Formula & Symmetry & Case & measured & Method & Remark & Result \\
\hline
ZrCu₂Zn & Fm-3m, no. 225 & (110) face, 10.8 Å thick & - & WC & - & computed energy band gap 0.00 eV \\
LiBC₄N₄ & P-43m, no. 215 & germanium on the boron site, site fraction 1/4 & - & DFT (PBEsol) & - & energy of substitution 4.90 eV \\
La₂FeGaC & P4/mmm, no. 123 & - & - & rMS-RPBEl & doubtful & mean atomic volume 21.4 Å³/atom \\
V₃W & Fm-3m, no. 225 & (110) face, 8.5 Å thick & - & r2SCAN+SOC & - & work function φ 4.84 eV \\
zero-dimensional perovskite Cs₄PbBr₆ & - & gold on the lead site, site fraction 1/4 & undoped Cs4PbBr6 (R-3c): optical gap = 3.94 eV (single crystal, 295 K, optical absorption) & r2SCANh & - & computed largest spacing between adjacent energy levels near the Fermi level 2.548 eV; computed energy gap between occupied and unoccupied states 1.446 eV; net μ_spin per cell 1 μB; maximum local spin moment 0.410 μB \\
MgZn₂F₆ & P-31m, no. 162 & (10-10) face, 17.7 Å thick & - & DFT (PBEsol) & - & ionization potential 7.75 eV \\
ScZrZn₂ & Fm-3m, no. 225 & neutral antisite zirconium on the scandium sublattice, calculated in a cell of 32 atoms & - & r2SCAN+SOC & - & DOS within ~0.4 eV of EF 0.747 states/eV per atom \\
AgAuIn2O4 & P2/m & - & - & DFT (r2SCAN) & - & mean atomic volume 14.8 Å³/atom \\
Ta₂WN₃ & P3, no. 143 & hafnium on the tungsten site, site fraction 1/6 & - & hybrid DFT (HSE06) & - & energy of substitution -4.86 eV \\
Au & Im-3m & Ca substituting for Au, 1 in 32 & - & r2SCAN+SOC & - & energy of substitution -2.01 eV \\
HfZrMoIr & F-43m, no. 216 & - & - & PBEsol+DMFT & - & largest lasting magnetic moment of any d shell in the paramagnetic regime 0.214 μB; maximum instantaneous local moment of a d shell 1.689 μB; quasiparticle mass enhancement 1.098 \\
GdFe2 & Fd-3m & - & - & MS-PBEl & - & DOS within ~0.4 eV of EF 0.960 states/eV per atom; spin polarization near the Fermi level -44.50 %; maximum local spin moment 6.663 μB \\